Compound, Symmetry, System, Theory, Remark, V/N [Å³/atom], observed
VNiSi, #194, -, PET-OMat-S (machine-learned potential), -, 12.0, -
CsCdBr3, P63/mmc, -, PET-OMat-S (machine-learned potential), -, 37.6, "CsCdBr3 (P63mc): volume 34.87 Å³/atom (293 K, diffraction)"
HfSnPb, #12, 2 + 2 superlattice, DFT-PBEsol, -, 23.3, -
Zr₈Rh₂CuAg, #47, 1 + 1 superlattice, DFT-PBEsol, -, 19.1, -
Y₂InGaC₂O₂, #156, 1 + 1 superlattice, DFT-PBEsol, -, 14.4, -
V2RuPt, Pmmm, 4 + 4 superlattice, DFT-PBEsol, -, 13.5, -
Sn2Ge2SeSTe2, Pm, -, rev-vdW-DF2, -, 27.1, -
ZrTiGe₄, #22, 1 + 1 superlattice, PET-OMAD-S (machine-learned potential), -, 16.6, -
KRbInCuCl6, F-43m, 1 + 1 superlattice, DFT-PBEsol, -, 24.8, -
Hf₂FeIr, #225, -, DFT (LDA), -, 15.7, -
BaGaSb, #156, -, DFT-HSE06, -, 32.3, -
A15 Ta₃Au, -, -, DFT-HSE06, -, 17.7, volume 17.78 Å³/atom (diffraction)
chalcopyrite magnesium silicon arsenide, #122, -, PET-MAD-S 1.6 (machine-learned potential), -, 23.5, -
LaYFe₂C₄, #1, 1 + 1 superlattice, DFT-r2SCAN, doubtful, 13.1, -
KNaCd₂Bi₂, #164, -, DFT-r2SCAN, -, 31.5, -
chromium diarsenide, #194, -, DFT-PBEsol, -, 16.7, -